Experiment gives CuInTe2 (I-42d) a formation enthalpy of -107.1 kJ/mol. Calculations on CuInTe$_{2}$ in No. 122 with r2SCAN+rVV10 yield a formation energy of -0.33 eV/atom.
Calculations on the (102) face of MgGa$_{2}$PbAs$_{4}$ in No. 121 with r2SCAN+rVV10 yield a surface energy of 0.74 J/m2.
Experiment gives YInO3 (P63cm) a highest zone-centre phonon of 611 cm⁻¹ (powder, 295 K, Raman). With HSE06, we obtain for YInO$_{3}$ in No. 62 (remark: without LO-TO splitting) a highest zone-center phonon frequency of 641 cm-1.
Calculations on RbPrO$_{2}$ in No. 166 with r2SCANh (remark: without LO-TO splitting) yield a highest zone-center phonon frequency of 445 cm-1.
With harmonic phonons in HSE06 (as a correction to r2SCAN's), we obtain for wurtzite-stannite Cu$_{2}$CdGeS$_{4}$ in No. 31 a mean phonon frequency by HSE06 of 201 cm⁻¹, a zero-point energy by HSE06 of 37.3 meV per atom, a lowest phonon among the waves that double the cell (negative if imaginary) by HSE06 of 46 cm⁻¹, a top of the phonon spectrum by HSE06 of 413 cm⁻¹, a root-mean-square displacement of Ge along one axis at 0 K by HSE06 of 0.0401 Å and a mean force constant of Ge by HSE06 of 259 N/m.
With HSE06+D3, we obtain for Bi$_{8}$Te$_{3}$ in No. 166 a share of the heat-carrying phonons' scattering that is by four-phonon collisions at 300 K by the Boltzmann equation in HSE06 of 10.9 % and a free path beyond which half of the heat is carried at 300 K by the Boltzmann equation in HSE06 of 23.7 nm.
Calculations on the (10-17) face of Na$_{5}$Ag$_{2}$Tl$_{5}$ in No. 166 with r2SCAN yield a surface energy of 0.39 J/m2.
Calculations on CaTi$_{2}$SnO$_{6}$ in No. 31 with r2SCAN+rVV10 yield a volume of 11.7 Å³/atom.